Computed values

Compound; Symmetry; System; Functional; Remark; Result; observed
Be1 F4 Yb1; No. 52; -; DFT-HSE06; -; computed band gap 3.1 eV; -
Fe1 Ni3 Sn4; No. 164; -; DFT-r2SCAN; -; formation energy -0.1 eV per atom; -
KMn3O6; Cmcm; -; r2SCAN+U+rVV10; -; net magnetic moment 0.0 μB per atom; -
Tl2W2O7; P21/c; (010) surface; DFT-r2SCAN; -; ionization potential 5.9 eV; -
corundum-type Mg4Ta2O9; -; -; DFT-r2SCAN; -; volume 11 Å³ per atom; volume = 10.82 Å³/atom (diffraction)
O6 Si1 Sr2 Ti1; No. 225; -; DFT-r2SCAN; -; formation energy -3.3 eV per atom; -
C3 Cr4 Nb2; No. 164; -; DFT-r2SCAN; -; net magnetic moment 0.0 μB per atom; -
Ba2GeO3; Pm; -; DFT-r2SCAN; -; formation energy -2.4 eV per atom; -
Al5 Mo3 Ti2; No. 166; -; DFT-r2SCAN; -; "largest atomic moment 1.13 μB; magnetisation 0.23 T; size of the spin polarisation at Fermi level 20 %; lead of parallel spins over the best other order 4 meV per magnetic atom"; -
Ir1 O4 Rb3; No. 139; -; DFT-r2SCAN; -; bulk modulus 37 GPa; -
Bi1 Cr1 Ti5 V1; No. 160; -; DFT-r2SCAN; -; net magnetic moment 0.1 μB per atom; -
C1 In3; No. 221; -; DFT-r2SCAN; -; net magnetic moment 0.0 μB per atom; -
Mn1 Mo3; No. 123; double counting: fixed, bands: r2scan, kelvin: 600; r2SCAN+DMFT at 600 K with a fixed double counting, paramagnetic; -; "paramagnet's gap by DMFT 0.0 eV; paramagnet's largest lasting local moment along one axis by DMFT 0.86 μB; largest instantaneous local moment along one axis by DMFT 2.10 μB"; -
Ca2 Ni9 O13; No. 8; -; DFT-r2SCAN; the magnetic order is undecided; net magnetic moment 0.1 μB per atom; -
Cs1 In1 O2; No. 122; (110) slab; r2SCAN+rVV10; -; surface energy 1.0 J/m²; -
ilmenite-type CoMnO3; -; (10-17) slab; DFT-r2SCAN; -; surface energy 1.2 J/m²; -